Simulation summary

crystal; symmetry; system; functional; remark; result; experiment
SrAgOF; P4/nmm, No. 129; -; PET-OMat-S (machine-learned potential); without LO-TO splitting; highest optical phonon frequency at Γ 361 cm-1; -
RuCo₂Ni₂Si₁₀; R3m, No. 160; -; SCAN; -; density of states within about 0.4 eV of the Fermi energy 0.261 states/eV per atom; -
HfTaSi2; Pmmm; -; PET-MAD-S 1.6 (machine-learned potential); -; frequency of the lowest Γ-point optical mode (negative values denote imaginary frequencies) -123.7 cm-1; -
PbZrO₂Se; P4/mmm, No. 123; at 10 GPa; GGA-PBEsol; -; average volume per atom 17.1 Å³ per atom; -
BaSrTi2O6; I4mm; -1% uniaxial strain along [100]; rigid-ion Morse (force field); -; average volume per atom 12.4 Å³ per atom; -
InB3N3As; Pmm2; -; PBE+D3(BJ); -; "density ρ 3.121 g/cc; average distance from each atom to its closest neighbor 1.528 Å; a 2.676 Å; lattice constant b 6.234 Å; cell parameter along the c axis 8.423 Å; average In-site bond length (2 nearest neighbors) 2.166 Å"; -
MgCdW₂O₈; P2, No. 3; +2.4% uniaxial strain along [001]; GGA-PBE; -; average volume per atom 12.3 Å³ per atom; -
Co; Im-3m; -; LDA; -; "density of states within about 0.2 eV of the Fermi energy 1.566 states/eV per atom; mean carrier speed at the Fermi energy 2.924 10⁵ m/s; spin polarization ratio near the Fermi energy -79.54 %; largest atomic spin magnetic moment 1.609 μ_B"; Co (Im-3m): ordered moment 1.7 μB (film, for Co)
In₂NP; P6̄m2, No. 187; -; PBE+D4; doubtful; density of states within about 0.2 eV of the Fermi energy 0.188 states/eV per atom; -
Zr₂In₃Al₃; P4̄m2, No. 115; +3% uniaxial strain along [001], other dimensions held; PET-OMAD-S (machine-learned potential); -; "strain energy per atom 6.241 meV/atom; stress along the uniaxial loading direction (positive for tension) 3.462 GPa"; -
ScInN₂; P4/mmm, No. 123; -; GGA-PBE; -; CBM effective mass 0.09 m₀; -
MnFe₇B₄; Cmm2, No. 35; -; MACE-MPA-0 (machine-learned potential); without LO-TO splitting; highest optical phonon frequency at Γ 519 cm-1; -
MnGe; P2₁3, No. 198; -; GGA-PBEsol; -; average volume per atom 12.8 Å³ per atom; -
WMn₃Co₄P₄; Pm, No. 6; +1.5% biaxial strain in the (100) plane; GGA-PBE; -; "density of states within about 0.4 eV of the Fermi energy 0.589 states/eV per atom; spin polarization ratio near the Fermi energy -12.70 %; largest atomic spin magnetic moment 2.970 μ_B; strain energy per atom 5.476 meV/atom; direction-averaged in-plane stress σip (positive for tension) 5.109 GPa"; -
Sc4Fe2InAl; Pmmm; +2.4% biaxial strain in the (010) plane; GGA-PBE; -; "distance from iron to the furthest atom in its first coordination sphere 2.743 Å; perpendicular strain ε⊥ along the (010) normal -1.512 %"; -
HfSn₃O₈; Pmmm, No. 47; +4.5% biaxial strain in the (010) plane, other dimensions held; PET-OMat-S (machine-learned potential); -; "strain energy per atom 70.18 meV/atom; direction-averaged in-plane stress σip (positive for tension) 17.57 GPa"; -
Ho2GdAl2; Pnnm; -; PBE+U; -; average volume per atom 25.9 Å³ per atom; -
hexagonal La₂O₃; -; -; GGA-PBE; -; ε(0) 30.1; static permittivity 30 (approximate value)
marcasite-type CoSe₂; -; -; GGA-PBE; -; "density of states within about 0.2 eV of the Fermi energy 0.745 states/eV per atom; spin polarization ratio near the Fermi energy -6.23 %; largest atomic spin magnetic moment 0.406 μ_B; intraband plasma frequency ωp (isotropic average) 3.454 eV; direction-averaged ρλ 14.71 10⁻¹⁶ Ω m²"; -
RbKSn₂O₃; R3̄m, No. 166; -1% biaxial strain in the (0001) plane; GGA-PBEsol; -; theoretical E_gap 0.86 eV; -
Cs₅RbBr₆; P3̄m1, No. 164; -; SevenNet-0 (machine-learned potential); -; average volume per atom 49.2 Å³ per atom; -
W₂CrO₉; Cmmm, No. 65; -; GGA-PBE; -; "a 7.435 Å; lattice constant b 12.45 Å; cell parameter along the c axis 3.791 Å; density ρ 5.333 g/cc; average distance from each atom to its closest neighbor 1.866 Å"; -
TiAl; P6̄m2, No. 187; -; r²SCAN; -; total magnetic moment per atom 0.32 μB per atom; -
Zr₂Se₃S; -; two-dimensional structure, -3% biaxial strain in its plane; MS2; -; electron affinity χ 5.32 eV; -
La₂LuAlO₆; C2/m, No. 12; -0.8% uniaxial strain along [001]; LDA; -; theoretical Eg^dir 3.921 eV; -
KLiTa₂O₆; R32, No. 155; -; GGA-PBE; -; theoretical Eg^dir 2.414 eV; -
Bi₂TiAlO₆; Amm2, No. 38; -1% uniaxial strain along [010]; GGA-PBEsol; -; "density of states within about 0.2 eV of the Fermi energy 0.362 states/eV per atom; spin polarization ratio near the Fermi energy 40.24 %; largest atomic spin magnetic moment 0.377 μ_B; strain energy per atom 0.797 meV/atom; stress along the uniaxial loading direction (positive for tension) -2.010 GPa"; -
AuCrTe₂; P3̄m1, No. 164; -2% biaxial strain in the (11-20) plane; GGA-PBE; -; perpendicular strain ε⊥ along the (112̄0) normal 2.652 %; -
TaPb₂CGe₂; P3m1, No. 156; -; GGA-PBEsol; -; density of states within about 0.2 eV of the Fermi energy 0.546 states/eV per atom; -
WS2; -; sheet; r²SCAN; -; "average distance from each atom to its closest neighbor 2.409 Å; height difference Δz between the highest and lowest atoms 3.117 Å; a 3.182 Å; average S-site bond length (3 nearest neighbors) 2.409 Å"; -
SnSi₃O₈; C2, No. 5; -; HSE; -; theoretical E_gap 5.41 eV; -
Li₃Co₂ZnO₆; C2/m, No. 12; -; GGA-PBEsol; -; "density ρ 4.997 g/cc; average distance from each atom to its closest neighbor 1.928 Å; a 12.51 Å; lattice constant b 2.845 Å; cell parameter along the c axis 5.746 Å; conventional unit-cell parameter β 102.8 °"; -